Simulation summary

| formula | space group | case | method | remark | result | experimental value |
|---|---|---|---|---|---|---|
| Pd8In3Sn | P-6m2 | - | MACE-MPA-0 (machine-learned potential) | - | volume 17.3 Å³/atom | - |
| Cd7S4Se3 | R3m | - | optB88-vdW | - | hole mass (harmonic mean over directions) 0.288 m_e | - |
| Nb3TiO8 | Cmmm | under uniaxial strain of -4.5% in the [010] direction | r2SCAN | - | density of states within about 0.4 eV of the Fermi level 0.489 states/eV per atom; energy relative to the unstrained cell 35.84 meV/atom; uniaxial stress, positive in tension -20.30 GPa | - |
| Sr2HfZrO6 | P21/c | +2.4% biaxial strain parallel to (001), zero out-of-plane strain | LDA | - | calculated band gap 3.49 eV | - |
| TiTaC2 | P4/mmm | +2% uniaxial strain along [100] | WC | - | volume 10.6 Å³/atom | - |
| TlAlAs2 | P4/mmm | P = 1.5 GPa | PBE+D3(BJ) | doubtful | density of states within about 0.2 eV of the Fermi level 0.380 states/eV per atom | - |
| Co2PtPd | Pmmm | - | PBEsol | - | density of states within about 0.2 eV of the Fermi level 1.162 states/eV per atom; mean Fermi velocity 3.124 10⁵ m/s; spin polarisation near the Fermi level -67.89 %; largest spin moment on one atom 1.836 μB | - |
| antifluorite Mg2Pb | - | P = 2 GPa | PBE+D3(BJ) | - | volume 24.8 Å³/atom | Mg2Pb (Fm-3m) at ambient pressure: volume = 26.62 Å³/atom (diffraction) |
| Pt2CuAl6 | I4/mmm | +1.5% biaxial strain parallel to (001), zero out-of-plane strain | revPBE | - | calculated band gap 0.00 eV | - |
| GaAlNP | P3m1 | under uniaxial strain of +2.4% in the [11-20] direction | PBE | - | calculated band gap 0.00 eV | - |
| LuCoMnO4 | R3m | - | PET-OMat-S (machine-learned potential) | - | volume 12.4 Å³/atom | - |
| Zr4Ta4SiCN4 | C222 | - | PBEsol | - | calculated band gap 0.00 eV | - |